DFT results

indium iridium oxide InIrO₄ in P2₁/c, no. 14 | r²SCAN | volume per atom 11.8 Å^3/atom
CCuNS in P6₃mc, no. 186 | r²SCAN | volume per atom 17.0 Å^3/atom; vs experiment: CCuNS (Pbca): volume = 16.53 Å³/atom (diffraction)
Bi4MnFe3O12 in P1 | r²SCAN+U | volume per atom 12.6 Å^3/atom
Co2GaAl in Fm-3m | r²SCAN | volume per atom 11.5 Å^3/atom
wurtz-stannite Cu₂S₄SiZn | HSE | volume per atom 18.3 Å^3/atom; vs experiment: volume = 18.26 Å³/atom (296 K, diffraction)
Bi2Al2Te5 in P-3m1 | vdW-DF-cx | volume per atom 29.1 Å^3/atom
strontium nickel germanide SrNiGe₂ in Cmcm, no. 63 | r²SCAN | volume per atom 19.7 Å^3/atom
As in I-43m | r²SCAN+rVV10 | volume per atom 31.6 Å^3/atom; vs experiment: As (R-3m): volume = 21.53 Å³/atom (diffraction)
strontium nickel germanide SrNi₂Ge₂ in I4/mmm, no. 139 | r²SCAN | volume per atom 17.8 Å^3/atom
ThIr₂ intermetallic in Fd3̄m, no. 227 | r²SCAN | volume per atom 18.8 Å^3/atom; vs experiment: volume = 18.60 Å³/atom (diffraction)
strontium niobium oxide SrNb₂O₆ in Pbcn, no. 60 | HSE | volume per atom 13.4 Å^3/atom; vs experiment: SrNb2O6 (P21/c): volume = 13.18 Å³/atom (diffraction)
AsRb₂S₃ in C2/m, no. 12 | r²SCAN | volume per atom 34.6 Å^3/atom